{"formula": "Ti2TaBi", "sg": "P4/mmm", "xc": "PET-OMAD-S (machine-learned potential)", "volume [Å³/atom]": 18.6}
{"formula": "SnO₂ (tin(IV) oxide)", "sg": "Fd3̄m, cubic", "xc": "DFT (PBEsol)", "volume [Å³/atom]": 14.9, "measured": "SnO2 (P42/mnm): volume 11.92 Å³/atom (diffraction)"}
{"formula": "Co₃PdPtNi₃", "sg": "Fmmm, orthorhombic", "xc": "EAM (force field)", "volume [Å³/atom]": 11.9}
{"formula": "Ti6MoWSi8", "sg": "Cmmm", "xc": "MACE-MPA-0 (machine-learned potential)", "volume [Å³/atom]": 14.5}